First-principles data

When Sc2TiO [P63/mmc] (on the lattice of Sc2ZrO) is calculated with LDA, the density of states within about 0.2 eV of the Fermi level is 0.946 states/eV per atom. When Sc2OsCu [P4/mmm, No. 123] is calculated with HSE06, the elastic Debye temperature is 333.9 K. We ran PBEsol on MgHf2C [R3m, No. 160] and found that its lowest optical phonon at the zone centre (negative if imaginary) is 114.2 cm⁻¹. When Si5CSn4 [R3m] (at 3 GPa) is calculated with r2SCAN, the density of states within about 0.2 eV of the Fermi level is 0.059 states/eV per atom. We ran LDA on Ga4B3Sb7 [R3, No. 146] (remark: doubtful: it includes the strain energy of another functional's geometry) and found that its formation energy is 0.17 eV per atom. We ran r²SCAN-L on uranium dodecaboride [Fm-3m, No. 225] and found that its density of states within about 0.4 eV of the Fermi level is 0.298 states/eV per atom. We ran MS-B86bl on LuCoGe3 [I4mm, No. 107] and found that its density of states within about 0.2 eV of the Fermi level is 0.286 states/eV per atom. When AlSb (F-43m) at ambient pressure is measured, the volume is 28.86 Å³/atom (diffraction). We ran LDA+SOC on aluminum antimonide [R-3m, No. 166] (at 4 GPa) and found that its volume is 20.9 Å³ per atom. When Mn5Pb2Al [I4/mmm, No. 139] is calculated with HSE03 (remark: doubtful: it relaxed to a cell whose proportions differ from the given one's by over 8%), the bulk modulus is 42 GPa. When FePbGe [Pbcm] is calculated with r2SCAN, the formation energy is 0.26 eV per atom. When KLaIn2Cl6 [R3] is calculated with HSE06, the theoretical band gap is 4.58 eV. We ran HSE06+D3(BJ) on C20H14N4 [P-1] (at 3 GPa) and found that its theoretical smallest direct gap is 2.639 eV and its hole mass (harmonic mean over directions) is 1.463 m_e. We ran PBEsol on LaNa2BiS4 [P-1, No. 2] (-3% [001] uniaxial strain) and found that its hole mass (harmonic mean over directions) is 1.018 m_e, its energy relative to the unstrained cell is 4.623 meV/atom and its uniaxial stress, positive in tension is -2.043 GPa. Measurements on MgV2O6 (C2/m) find a formation enthalpy of -2202 kJ/mol (298 K). When magnesium metavanadate [P-31m, No. 162] is calculated with RPA@r²SCAN, the formation energy is -2.42 eV per atom. When Ba2Cu2Cd2Te5 [P1, No. 1] (at 1 GPa) is calculated with HSE06, the mean electron effective mass is 0.35 electron masses. We ran SevenNet-0+D3(BJ) (machine-learned potential) on CdGa2AsPO7 [R3, No. 146] (remark: without LO-TO splitting) and found that its highest zone-center phonon frequency is 890 cm⁻¹. When InPF6 [R-3, No. 148] is calculated with mBEEF, the volume is 15.1 Å³ per atom. When Ba4SSe3 [R-3m, No. 166] is calculated with PBEsol, the mean electron effective mass is 0.40 electron masses. We ran rev-vdW-DF2 on copper(I) hexafluoroantimonate [P3m1, No. 156] and found that its net magnetic moment is 0.08 μB per atom. We ran r2SCAN on MgHgZnS3 [Imm2, No. 44] and found that its formation energy is -0.93 eV per atom. We ran PET-MAD-S 1.6 (machine-learned potential) on RbLi3S2 [C2/m] (+2.25% biaxial strain in the (100) plane) and found that its volume is 21.4 Å³ per atom. We ran HSE06+D3 on AlInS3 [R3m] (on the lattice of AlInSe3) and found that its mean distance to the nearest neighbour is 2.440 Å and its mean distance from the S site to its first shell of neighbours is 2.512 Å. When Na2Sb2SeS3 [C2/m, No. 12] is calculated with r²SCAN+D3(BJ) (remark: doubtful: it includes the strain energy of another functional's geometry), the energy relative to the Pm order is -4.178 meV/atom. When Ir3Co4Pt [P4mm, No. 99] is calculated with MACE-MPA-0 (machine-learned potential) (remark: without LO-TO splitting), the highest zone-center phonon frequency is 229 cm⁻¹. When RuPt3 [Pm-3m, No. 221] is calculated with OFR2, the volume is 14.7 Å³ per atom. When Mg2CuAlTe4 [I-42m, No. 121] is calculated with PBEsol, the elastic Debye temperature is 203.8 K. When Cs2LiRhF6 [Fm-3m] is calculated with r2SCAN, the volume is 15.6 Å³ per atom. In experiments on SrTaNO2 (I4/mcm), the optical gap is 2.1 eV (powder, diffuse reflectance onset). When SrTaNO2 [Ima2, No. 46] is calculated with HSE06, the theoretical band gap is 1.79 eV. We ran LDA on V6GaRh [Pm-3] (remark: doubtful: it includes the strain energy of another functional's geometry) and found that its formation energy is -0.28 eV per atom. We ran HISS on LiAgSc2Se4 [I-4, No. 82] and found that its elastic constant C13 is 37.02 GPa, its elastic constant C33 is 51.32 GPa, its elastic constant C44 is 14.38 GPa, its Poisson's ratio (Hill average) is 0.384, its longitudinal speed of sound in a polycrystal is 3.657 km/s and its transverse speed of sound in a polycrystal is 1.589 km/s. When LaIrAs [I41md, No. 109] is calculated with optB88-vdW (remark: doubtful: the average over energy may be far from the value at the Fermi level itself, and can even change the other way), the density of states within about 0.2 eV of the Fermi level is 0.577 states/eV per atom. When Ru3As [Pm-3n, No. 223] is calculated with r2SCAN, the formation energy is 0.57 eV per atom.